Simulation summary

According to r2SCAN, HfTi3O8 [Cm, monoclinic] (+2% biaxial strain in the (001) plane) has an a-axis lattice constant of 10.75 Å, a b of 3.922 Å, a c of 7.567 Å, a crystallographic density Dx of 5.052 g/cc, a mean nearest-neighbour distance of 1.940 Å and a shortest O–neighbor distance in the first coordination shell of 1.886 Å. According to TM, TaNbRu4Co2 [Pmm2, orthorhombic] (remark: doubtful: it includes the strain energy of another functional's geometry) has a ΔHf of -0.15 eV per atom. At the TPSS level, Sr2CoB2O6 [C2/m] (remark: doubtful: it includes the strain energy of another functional's geometry) shows a ΔHf of -2.44 eV per atom. At the r2SCAN level, BaLaAlO4 [Imma] shows a mean atomic volume of 15.8 A^3/atom. At the PBEsol level, La2Cu4GeSb3 [P-4m2, tetragonal] shows a mean atomic volume of 20.2 A^3/atom. According to HSE06, Mo2Pt2Se5Te3 [Pm, monoclinic] (on the lattice of Hf2Pt2Se5Te3) has a calculated band-gap energy of 0.00 eV. As measured, unstrained ZnTiO3 (R-3) has a band gap of 3.1 eV. At the DD-RSH-CAM level, ilmenite-type ZnTiO3 [R-3] (+0.5% uniaxial strain along [0001]) shows a calculated minimum direct energy gap of 6.012 eV. According to PBEsol, Ca2Co2SiN [Immm, orthorhombic] (-1.5% biaxial strain in the (010) plane) has a mean atomic volume of 15.8 A^3/atom. At the PET-OMat-S+D3(BJ) (machine-learned potential) level, AgCuIn2Te4 [I-42m, tetragonal] shows a G_Hill of 14.85 GPa, a VRH Young's modulus of 40.21 GPa, a C11 of 58.18 GPa, a C12 of 40.66 GPa, a C13 of 39.67 GPa and a C33 of 55.51 GPa. At the r2SCAN level, tetragonal KNbO3 (+2% biaxial strain in the (110) plane) (remark: doubtful) shows a hole effective mass (harmonic mean over directions) of 1.523 m_0. According to BEEF-vdW, In2WBr6 [Fm-3m, cubic] has a lowest zone-centre optic mode frequency (negative when imaginary) of -28.24 cm-1. According to LDA, NbMnAl [P63/mmc] has a calculated band-gap energy of 0.00 eV. At the HSE06 level, FeCo3 [P-6m2, hexagonal] shows a magnetic moment of 2.20 μB/atom. When GeSe2 (amorphous) is measured, the optical gap is 2.24 eV (298 K, approximate). At the HSE06 level, GeSe2 [P4_12_12, tetragonal] shows a calculated band-gap energy of 2.05 eV. According to MACE-MPA-0 (machine-learned potential), BiAlPAs [Pmm2, orthorhombic] has a ΔHf of -0.08 eV per atom. According to evGW0@r²SCAN, CsRb2MnO4 [I-4, tetragonal] has a calculated band-gap energy of 3.09 eV. When LiCoO2 (R-3m) is measured, the volume is 8.04 Å³/atom (298 K, diffraction). According to PBEsol, LiCoO2 [P63/mmc] has a mean atomic volume of 8.1 A^3/atom. According to optB86b-vdW, α-CF4 (at 1 GPa) (remark: doubtful) has a hole effective mass (harmonic mean over directions) of 7.879 m_0. According to PBEsol, WMn4 [I4/m, tetragonal] has a ΔHf of 0.12 eV per atom. According to HSEsol, YCo [Cmcm, orthorhombic] has a calculated band-gap energy of 0.00 eV. At the MS2 level, Mn2RuGa [P4/mmm, tetragonal] (remark: not the ground state) shows an average DOS within approximately ±0.2 eV of the Fermi level of 0.708 states/eV per atom, an average Fermi velocity of 3.534 10⁵ m/s, a spin polarization near the Fermi level of 14.51 % and a maximum local spin moment of 2.304 μB. At the PET-OMat-S (machine-learned potential) level, Ru4CoAu4 [I4/mmm, tetragonal] (-2.4% biaxial strain in the (100) plane) shows a strain energy of 13.65 meV/atom and a mean in-plane normal stress in the tension-positive convention of -5.629 GPa. According to PET-OMat-S (machine-learned potential), CsNa2Sb [R-3m, rhombohedral] has a lowest zone-centre optic mode frequency (negative when imaginary) of 28.13 cm-1. As measured, HgO (Pnma) has a band gap of 2.21 eV (300 K). At the AM05 level, rock-salt HgO shows a calculated band-gap energy of 0.00 eV.